Computed values

## Co3NiSi8 (Cmmm)
r2SCAN+rVV10 results
density of states N(E) averaged over approximately EF ± 0.4 eV: 0.247 states/eV per atom

## Hf3S3Se7Zr2 (P3m1), biaxially strained by +1.5% in the (0001) plane, cell otherwise fixed
r2SCAN+D3(BJ) results
mean NN distance: 2.647 angstrom
smallest first-neighbour distance of hafnium: 2.563 angstrom
maximum distance from Hf to its first-shell neighbors: 2.689 angstrom

## Mn2NdSi2 (I4/mmm)
DFT-PBEsol results
density of states N(E) averaged over approximately EF ± 0.2 eV: 1.547 states/eV per atom
spin polarisation in the vicinity of the Fermi level: 57.15 %
maximum spin magnetic moment on a single atom: 2.855 μB
experiment: ordered moment 2.83 μB (for Nd, 1.6 K, neutron diffraction)

## neodymium monoselenide (Fm-3m), at the lattice parameters of NdTe
DFT-PBE results
remark: without LO-TO splitting
highest optical phonon frequency at Γ: 105 cm-1

## Ga5In2N7 (I-4m2)
PET-OMat-S (machine-learned potential) results
atomic volume: 13 Å³/atom

## GeSb2SeTe3, nanosheet, +2.4% in-plane uniaxial strain perpendicular to the shortest lattice vector
PBE0@PBE results
calculated min. direct gap: 1.407 eV

## Se4VY (P3m1), at the lattice parameters of BiVSe4
PBE+D3(BJ) results
density of states N(E) averaged over approximately EF ± 0.2 eV: 1.069 states/eV per atom

## WMo2 (Fmmm), -2% uniaxial strain along [001]
DFT (r2SCAN) results
density of states N(E) averaged over approximately EF ± 0.2 eV: 0.485 states/eV per atom
average vF: 8.177 10⁵ m/s

## BiHfKO6Ti (F-43m)
DFT-PBEsol results
remark: without LO-TO splitting
highest optical phonon frequency at Γ: 861 cm-1

## CaCdF4 (R-3m)
DFT-PBE results
atomic volume: 14 Å³/atom

## HfLi8O6 (R-3), +2.4% equibiaxial strain in (0001)
DFT-PBEsol results
lattice parameter a: 5.572 angstrom
length of lattice vector c: 15.12 angstrom
crystal density: 4.045 g cm⁻³
mean NN distance: 1.959 angstrom
smallest first-neighbour distance of lithium: 1.916 angstrom
maximum distance from Li to its first-shell neighbors: 2.633 angstrom

## SeI2 (P42/mnm)
r2SCAN+D3(BJ) results
lattice parameter a: 8.047 angstrom
length of lattice vector c: 3.889 angstrom
crystal density: 4.388 g cm⁻³
mean NN distance: 2.803 angstrom